We ran r²SCAN+rVV10 on S1 Sc6 Se2 (P2_1/c) and found that its G is 43 GPa and its modulus of elasticity is 109 GPa.
When Sc4 Si1 Te3 (P6_3/mmc) is calculated with r²SCAN, the total magnetic moment per atom is 0.00 μB per atom.
When Al16 Ba7 Cd1 O32 (P1) (spin-unpolarized) is calculated with r²SCAN0, the theoretical band gap is 5.90 eV.
We ran r²SCAN on Ac1 Si2 (I4_1/amd) and found that its E_f is -0.60 eV/atom.
When spinel Y2MgS4 (Fd-3m) is calculated with r²SCAN, the mass density is 3.18 g/cm³, the ΔE vs. competing phases is 11 meV atom⁻¹ and the cohesive energy (E_coh) is 5.29 eV/atom. In experiments on Y2MgS4 (α, Yb3S4 type, Pnma), the density is 3.64 g/cm³ (low-temperature modification, X-ray).
When Se_i in As1 Mg1 P1 Si1 (I2_12_12_1) is calculated with r²SCAN, against HSE06's band edges, the donor energy level below the bottom of the conduction band is 1.15 eV and the min(ET − EV, EC − ET) for the deepest defect level is 0.73 eV.
When C6 Ga3 Zr4 (P6_3/mmc) is calculated with r²SCAN, the theoretical band gap is 0.00 eV.
When MgZn2-type YTc2(10-12) is calculated with r²SCAN+rVV10, the work function is 3.34 eV.
We ran r²SCAN on Al1 Ge3 Sr2 (P3m1) and found that its mass density is 4.54 g/cm³, its ΔE vs. competing phases is 51 meV atom⁻¹, its cohesive energy (E_coh) is 3.67 eV/atom and its D(EF) is 0.31 per eV per atom.
We ran r²SCAN on Li3 Pt2 Y1(20-1) (C2/m) and found that its specific surface energy is 0.89 J m⁻².
We ran G₀W₀@r²SCAN (with r²SCAN's spin-orbit coupling added) on Ag2HgGeTeS3 (Cm) and found that its minimum vertical band gap from one-shot GW with spin-orbit coupling is 0.88 eV and its theoretical G₀W₀+SOC gap difference Eg(direct) − Eg(fundamental) is 0.06 eV.
When neutral V_Pd in C11b Zr2Pd (μ_Pd at the Pd-rich limit) is calculated with r²SCAN, the formation energy is 2.21 eV.
We ran r²SCAN on ordered Hf1.5Zr0.5Tc (P4/mmm) and found that its theoretical band gap is 0.00 eV.
We ran r²SCAN+rVV10 on Zr8O2N (P-3m1) and found that its cell volume per atom is 18.4 Å3/atom.
We ran r²SCAN on tin tetrafluoride (I4/mmm) and found that its E_f is -2.62 eV/atom. As measured, it has a formation enthalpy of -1171 kJ/mol.
When Cl_O in bismuth oxysulfide (Pnnm) is calculated with the study of a defect (r²SCAN, against HSE06's band edges), the defect formation energy (DFE) with EF at the center of the band gap, under defect-favoring growth conditions is 1.41 eV.
When Ag2 Pt1 Y3 (P-3m1) is calculated with r²SCAN, the total magnetic moment per atom is 0.00 μB per atom.
When cobalt orthovanadate (Cmce) is calculated with r²SCAN, the max. atomic moment is 2.52 μB, the saturation magnetization is 0.00 T and the FM stabilisation energy against the most favourable competing order is -39 meV per magnetic atom.
When Sn3 Te4 (R-3m) is calculated with r²SCAN+rVV10, the bulk modulus is 33 GPa.
We ran r²SCAN on SrGa2Al2 (I4/mmm) and found that its total magnetic moment per atom is 0.00 μB per atom.
When Cu3 O1 Zr3(111) (Fd-3m) is calculated with r²SCAN+rVV10, the specific surface energy is 1.96 J m⁻².
When S1 Te2 Zr1(10-3) (P2_1/m) is calculated with rev-vdW-DF2, the specific surface energy is 0.28 J m⁻².
We ran HSE06 with spin-orbit coupling where it matters, at 300 K on Ag1 Cu1 Sn1 Te4 Zn1 (I-4) and found that its hole density-of-states effective mass (HSE06) is 0.37 mₑ.
When Ge1 N1 Ti3 (Cmcm) is calculated with r²SCAN+rVV10, the G is 109 GPa and the modulus of elasticity is 273 GPa.
When lutetium arsenate (I4_1/amd) is calculated with r²SCAN, the cell volume per atom is 12.6 Å3/atom. In experiments on it, the volume is 12.53 Å³/atom (diffraction).
When Cu1 In2 Li1 Se4 (I-4) is calculated with the study of doping limits (r²SCAN, against HSE06's band edges), the n-type doping limit (E_CBM − EF) is 0.08 eV, the E_pin(p-type) − E_VBM is 0.24 eV and the doping limit (lesser of n-type and p-type) is 0.08 eV.
When Bi1 Ga15 N16(110) (Im-3m) is calculated with r²SCAN, the E_vac − E_VBM is 4.44 eV.
We ran r²SCAN on In4 Rh2 Sc5 (Pbam) and found that its G is 48 GPa and its modulus of elasticity is 122 GPa.
When Si2Te (Cmcm) is calculated with r²SCAN+D4, the elongation of the Wulff polyhedron is 1.28, the equilibrium crystal shape (ECS) flatness is 4.35, the Wulff area ratio A_{hkl}/A_total for the dominant form is 73 %, the ⟨γ⟩_Wulff is 0.29 J m⁻², the nanoparticle formation energy (size 5 nm) is 0.091 eV/atom and the Wulff shape sphericity Ψ is 0.61.
We ran r²SCAN on Bi1 Ca1 O3 (R3) and found that its mass density is 6.64 g/cm³, its ΔE vs. competing phases is 12 meV atom⁻¹ and its cohesive energy (E_coh) is 4.56 eV/atom.
We ran r²SCAN on Ba1 Cl5 Y1(111) (C2/c) and found that its E_vac − E_VBM is 7.67 eV.
We ran r²SCAN on Hf1 N4 Sc4 (R-3m) (face: (1 0 10)) and found that its surface energy of the most stable (1 0 10) termination is 1.41 J m⁻² and its Φ_(1 0 10) (most stable termination) is 2.36 eV.